Computed values

Task: estimate the r2SCAN result for In6GaSb2As5 [R3m] (remark: doubtful).
Answer: lattice thermal conductivity parallel to c (300 K) 10.99 W m-1 K-1

Q: What does r2SCAN give for Al4NP2As [P-4m2] (remark: doubtful)?
A: The lattice thermal conductivity parallel to c (300 K) is 16.28 W m-1 K-1.

Task: estimate the PBEsol result for Ag₂ZnGeTe₄ [I4̄] (remark: doubtful).
Answer: lattice thermal conductivity parallel to c (300 K) 2.007 W m-1 K-1

Q: What does PBEsol give for ScIn3GaN5 [R3m] (remark: doubtful)?
A: The lattice thermal conductivity parallel to c (300 K) is 22.01 W m-1 K-1.

Q: What does r2SCAN give for CuHg₂GaSe₄ [I4̄2m] (remark: doubtful)?
A: The lattice thermal conductivity parallel to c (300 K) is 0.770 W m-1 K-1.

Task: estimate the r2SCAN result for GeZr3O8 [I-42m] (remark: doubtful).
Answer: lattice thermal conductivity parallel to c (300 K) 4.349 W m-1 K-1

Q: What does PBEsol give for Be₃Cd₃S₅Se [P3m1] (remark: doubtful)?
A: The lattice thermal conductivity parallel to c (300 K) is 2.057 W m-1 K-1.

Q: What does PBEsol give for Li₂HgSiSe₄ [I4̄2m] (remark: doubtful)?
A: The lattice thermal conductivity parallel to c (300 K) is 1.612 W m-1 K-1.

Task: estimate the r2SCAN result for lithium indium disulfide (LiInS₂) [R3m] (remark: doubtful).
Answer: lattice thermal conductivity parallel to c (300 K) 4.587 W m-1 K-1
In experiments on LiInS2 (Pna21), the thermal conductivity is 7.6 W/(m K) (along c, 300 K).

Q: What does r2SCAN give for HgZnSe2 [R3m] (remark: doubtful)?
A: The lattice thermal conductivity parallel to c (300 K) is 1.036 W m-1 K-1.

Task: estimate the PBEsol result for In₄Al₃P₄Sb₃ [R3m] (remark: doubtful).
Answer: lattice thermal conductivity parallel to c (300 K) 5.233 W m-1 K-1

Q: What does r2SCAN+rVV10 give for r-boron nitride [R3m] (uniaxially strained by +2% along [112̄0]) (remark: doubtful: two programs disagree under rev-vdW-DF2)?
A: The lattice thermal conductivity parallel to c (300 K) is 12.59 W m-1 K-1.
In the lab, unstrained BN (P63/mmc) shows a thermal conductivity of 3.3 W/(m K) (along c, 295 K, thermoreflectance).

Task: estimate the PBEsol result for Mg2CdZnS4 [R3m] (remark: doubtful).
Answer: lattice thermal conductivity parallel to c (300 K) 1.253 W m-1 K-1

Task: estimate the PBEsol result for MgHg2Zn3Se6 [P3m1] (remark: doubtful).
Answer: lattice thermal conductivity parallel to c (300 K) 0.872 W m-1 K-1

Task: estimate the rev-vdW-DF2 result for platinic oxide (PtO₂) [P6₃mc] (remark: doubtful).
Answer: lattice thermal conductivity parallel to c (300 K) 3.334 W m-1 K-1

Task: estimate the r2SCAN result for PbZrO3 [R-3] (remark: doubtful).
Answer: lattice thermal conductivity parallel to c (300 K) 1.101 W m-1 K-1
When PbZrO3 (Pbam) is measured, the thermal conductivity is 0.0136 W/(cm K) (ceramic, 345.2 K, 74.5% dense, measured in vacuum).